Simulation summary

* Zn2N in P-3: r2SCAN volume 12.5 Å³ per atom
* IrBi2Te5 in P-3m1, #164: r²SCAN+rVV10 volume 30.5 Å³ per atom
* Ni2P2O7 in Fdd2: r²SCAN+U volume 10.7 Å³ per atom; vs experimental value: Ni2P2O7 (P21/c): volume = 10.68 Å³/atom (diffraction)
* MnSe (manganese selenide) in P4/nmm, #129: r2SCAN volume 24.8 Å³ per atom; vs experimental value: MnSe (P63mc): volume = 24.70 Å³/atom (diffraction)
* K2Cd4MnO16ClH8 in P1, #1: r2SCAN volume 12.8 Å³ per atom
* Ti7Ge in C2/m, #12: r2SCAN volume 16.9 Å³ per atom
* CaMn3V4O12 in C2/m: r²SCAN+U volume 10.2 Å³ per atom
* BeSrRb2H6 in C2/m, #12: r2SCAN volume 17.2 Å³ per atom
* Ni5Mn4Al6Ge3O24 in Cm: r2SCAN volume 10.0 Å³ per atom
* Co5AlSi2 in Immm: r2SCAN volume 10.8 Å³ per atom
* MoSc3N4 in C2, #5: r2SCAN volume 10.9 Å³ per atom
* Cu3Ge2Os2O12 in Pn-3, #201: r²SCAN+U volume 10.1 Å³ per atom
* SnZn4O5 in Pm, #6: r²SCAN+rVV10 volume 12.4 Å³ per atom
* BeZnMgS3 in Cc, #9: r²SCAN+rVV10 volume 18.5 Å³ per atom
* InSc2Ba3LiSb2O5 in I-4m2, #119: r²SCANh volume 19.7 Å³ per atom
* OsSr2C2 in P-3m1, #164: r2SCAN volume 21.3 Å³ per atom
* SnBe2Ag2S5 in P1, #1: r²SCAN+rVV10 volume 19.4 Å³ per atom
* AuSb2 in Pnnm, no spin: r²SCAN+rVV10 volume 26.1 Å³ per atom; vs experimental value: AuSb2 (Fm-3m): volume = 24.57 Å³/atom (diffraction)
* ScTiNi2Be18Si4 in I4/mcm: r2SCAN volume 9.7 Å³ per atom
* CrKSe2 in Fd-3m, #227: r²SCAN+rVV10 volume 22.8 Å³ per atom
* Mn3InC in Pm-3m: r2SCAN volume 13.6 Å³ per atom
* TiAl2CoO6 in R3, #146: r²SCAN+U volume 9.4 Å³ per atom
* Ti3AlP4 in P3m1: r²SCAN+rVV10 volume 16.4 Å³ per atom
* L12 Co3V: r2SCAN volume 10.8 Å³ per atom; vs experimental value: Co3V (P6/mmm): volume = 11.21 Å³/atom (diffraction)
* Hf2GeO6 in P-1, #2: r2SCAN volume 10.7 Å³ per atom
* Bi5Ga3 in P21/m, #11: r²SCAN+rVV10 volume 29.1 Å³ per atom
* pyrope (Al2Mg3Si3O12): r2SCAN volume 9.4 Å³ per atom; vs experimental value: volume = 9.36 Å³/atom (100 K, diffraction)
* CaMg3Cd2Bi4 in P2/m: r²SCAN+rVV10 volume 28.9 Å³ per atom
* Li7O3 in Pmmn, #59: r2SCAN volume 9.5 Å³ per atom
* VFeCuO5 in Pnma, #62: r2SCAN volume 12.1 Å³ per atom
* AlIn4N5 in Cmc21, #36: r2SCAN volume 14.4 Å³ per atom
* SrLa2MnO6 in P21/m: HSE06 volume 13.5 Å³ per atom